DFT results

crystal; space group; system; theory; mean atomic volume [A^3/atom]; experiment
NiMnS2 (nickel manganese sulfide); Pmc2_1, orthorhombic; -; r2SCAN+rVV10; 18.6; -
scheelite lithium gadolinium tetrafluoride; -; -; PBE; 12.8; -
BaYAgS3 (barium yttrium silver sulfide); C2/m, monoclinic; -; r2SCAN+rVV10; 24.4; -
La2NbReN6; P21; -; r2SCAN+rVV10; 13.1; -
CuVO3 (copper vanadium oxide); Cmcm, orthorhombic; -; r2SCAN; 13.8; -
ZrCr2H2; I-4; no spin; PBE; 10.1; -
SCl3F3; I-4, tetragonal; -; r2SCAN+D4; 21.5; -
Li2La2Ti3O10; I4/mmm; -; r2SCAN+rVV10; 11.4; -
Na2GeIrO6; P2_1/c, monoclinic; -; r2SCAN; 10.2; -
ScPt2B (scandium platinum boride); P6_222, hexagonal; -; PBE; 15.3; -
α-zirconium nitride iodide; Pmmn, orthorhombic; -; r2SCAN+rVV10; 24.3; -
Ba2CoO3(O2); Cmcm; -; r2SCAN+U; 15.0; -
W2CoOs4Ir; Amm2; -; r2SCAN; 14.0; -
GeBr4 (tetrabromogermane); I-43m, cubic; -; rev-vdW-DF2; 39.9; GeBr4 (P21/c): volume 34.68 Å³/atom (93 K, diffraction)
NaLuF4 (sodium lutetium tetrafluoride); P3, trigonal; -; HSE06; 11.8; -
Sr8Fe2O7N2; C2/m; -; r2SCAN; 16.1; -
Co3FeSe8 (cobalt iron selenide); P2/m, monoclinic; -; r2SCAN+rVV10; 16.9; -
BaLu2F8 (barium lutetium fluoride); C2/m, monoclinic; -; HSE06; 13.7; -
Li3MoO4(OH); R3m; -; r2SCAN+rVV10; 12.3; -
In2GeP2; Imm2, orthorhombic; -; r2SCAN; 25.2; -
LiVNi4Ga4; R-3m; -; r2SCAN; 12.2; -
Li2MnN2 (lithium manganese nitride); I-4, tetragonal; -; r2SCAN+rVV10; 10.0; -
CdCoF6 (cadmium cobalt fluoride); R-3, rhombohedral; -; r2SCAN+U; 12.5; -
Ra2SbCl; Fm-3m, cubic; -; HSEsol; 36.2; -